Computed values

crystal & space group & functional & remark & cell volume per atom [Å³ per atom] & expt. \\
\hline
Ca₆Mg₂O & Fm-3m, cubic & MACE-MPA-0 (machine-learned potential) & - & 30.5 & - \\
BaSr₂Au₃In₉ & Fmm2, orthorhombic & PET-OMAD-S (machine-learned potential) & - & 26.2 & - \\
CaPd₂Au₄ & I4/mmm, tetragonal & r²SCAN & - & 18.5 & - \\
Hf₆IrPt & Pm-3, cubic & r²SCAN & - & 19.2 & - \\
LaInZnTeSe2 & Pm & GGA-PBEsol & - & 30.3 & - \\
zinc-blende ZnPo & - & PET-MAD-S 1.6 (machine-learned potential) & - & 31.6 & volume 31.39 Å³/atom (diffraction) \\
BeHg₄S₅ & I-4, tetragonal & GGA-PBEsol & - & 22.6 & - \\
CuAg2InTiSe4 & P-42m & DFT-LDA & - & 24.8 & - \\
Sn4GeC3 & P-43m & GGA-PBEsol & - & 18.7 & - \\
CoCu₈ & I4/mmm, tetragonal & EAM (force field) & - & 11.8 & - \\
AlGaSSe2 & Cc & PET-MAD-S 1.6 (machine-learned potential) & - & 24.3 & - \\
α-AgVO₃ & - & r²SCAN & - & 14.4 & volume 14.08 Å³/atom (diffraction) \\
WPt₄ & I4/m, tetragonal & GGA-PBEsol & - & 15.0 & - \\
Ca₂ZnNAs & P2₁/m, monoclinic & r²SCAN & - & 19.7 & - \\
Rb₃HCl₂ & P-3m1, trigonal & GGA-PBEsol & - & 32.3 & - \\
GaGeTe₃ & P-31m, trigonal & r²SCAN+D3(BJ) & - & 29.9 & - \\
Pd₅Ag & C2/m, monoclinic & r²SCAN & - & 15.3 & - \\
Mg4La2NiAu & Amm2 & GGA-PBEsol & - & 22.9 & - \\
Al₂O₃ & P2₁/c, monoclinic & GGA-PBEsol & - & 9.6 & Al2O3 (R-3c): volume 8.49 Å³/atom (diffraction) \\
SrCu2O2 & I41/amd & GGA-PBEsol & - & 14.4 & - \\
Sc5AgSe4S4 & Imm2 & PET-OMat-S (machine-learned potential) & - & 23.8 & - \\
Sn6Te4S5 & P1 & rev-vdW-DF2 & - & 27.3 & - \\
Ti₆C₃SO & C2, monoclinic & r²SCAN & - & 12.0 & - \\
BaSrW₂O₈ & I-4, tetragonal & GGA-PBEsol & - & 15.5 & - \\
NbAsTe & C2/m, monoclinic & GGA-PBEsol & - & 20.6 & - \\
TaRhZn₂ & Cmm2, orthorhombic & GGA-PBEsol & - & 14.6 & - \\
Mg₂NbSb₃ & Cmcm, orthorhombic & r²SCAN & - & 24.6 & - \\
VO2 & I4/m & SevenNet-l3i5 (machine-learned potential) & doubtful: it relaxed to a cell whose proportions differ from the given one's by over 8% & 12.6 & VO2 (P21/c): volume 9.79 Å³/atom (diffraction) \\
Ca₅As₄P₄ & C2/m, monoclinic & r²SCAN+D3(BJ) & - & 23.4 & - \\
ZnHgSe2 & Cm & r²SCAN & - & 26.0 & - \\
ZrWMoN₂ & Cc, monoclinic & PET-MAD-S 1.6 (machine-learned potential) & - & 12.2 & - \\
MnBiO₄ & I4₁/amd, tetragonal & SevenNet-0 (machine-learned potential) & - & 14.0 & - \\